Computed values

GGA-PBEsol predicts that K2PdO2(010) (Immm) (10.5 Å slab) has an ionization energy of 2.04 eV.
HSE gives a Fe_Zn center in wurtzite ZnSe (+2% equibiaxial strain parallel to (0001), Fe doping level 5.56%) a theoretical gap between filled and empty levels of 2.147 eV, a net spin moment of the cell of 4 μB and a largest spin moment on one atom of 3.547 μB.
SevenNet-l3i5 (machine-learned potential) gives Ag4SeSO8 (F222) a volume of 15.1 Å³ per atom.
optB88-vdW predicts that a Se_S center in vaesite (NiS2) (12.5% Se doping) has a density of states within about 0.4 eV of the Fermi level of 0.746 states/eV per atom.
PBE+D3(BJ) predicts that InS (P63/mmc) has a lattice constant a of 3.884 Å, a lattice constant c of 16.16 Å, a density of 4.621 g/cm³, a mean distance to the nearest neighbour of 2.535 Å and a mean spacing of the layers of 8.080 Å. In the lab, InS (Pnnm) shows a density of 5.18 g/cm³.
rVV10 gives 3C-SiC a volume of 10.7 Å³ per atom. In experiments on it, the volume is 10.35 Å³/atom (diffraction).
GGA-PBEsol gives SiC7 (P-43m) a volume of 6.8 Å³ per atom.
GGA-PBE predicts that a H_i^{×} center in 2H-WSe2 (24-atom simulation cell, +0.8% equibiaxial strain parallel to (0001)) (remark: doubtful) has a net spin moment of the cell of 0.000 μB and a largest spin moment on one atom of 0.000 μB.
PBE+U predicts that HfZr2Ti2N5 (Cm) has a density of states within about 0.4 eV of the Fermi level of 0.373 states/eV per atom.
GGA-PBEsol gives Nb2CO (R-3m) a density of states within about 0.4 eV of the Fermi level of 0.348 states/eV per atom.
PET-OMat-S+D3(BJ) (machine-learned potential) gives a neutral Cu interstitial in rock-salt AgBr (Fm-3m) (32-atom cell, Ag-rich) a formation energy of 1.28 eV.
CHGNet 0.3.0 (machine-learned potential) gives a 2D sheet of HfTeSe (remark: doubtful: the cell and its end members may not have kept one structure) an energy of mixing from HfSe2 and HfTe2 as such sheets of -0.016 meV/atom.
r²SCAN gives the (010) surface of GeSi3 (Pmn21) (7.8 Å film, hydrogen-capped) (remark: doubtful: it includes the strain energy of another functional's geometry) a surface energy relative to the bulk and H2 molecules of 0.243 J/m².
GGA-PBEsol gives B1 PbSe(110) (17.5 Å slab) an ionization energy of 4.69 eV.
DFT-LDA gives CoNi2Si6(100) (Immm) (7.6 Å slab) a work function of 5.09 eV.
DFT-LDA gives CdSnSb2(11-20) (R3m) (4.7 Å slab) a theoretical smallest direct gap of 0.712 eV.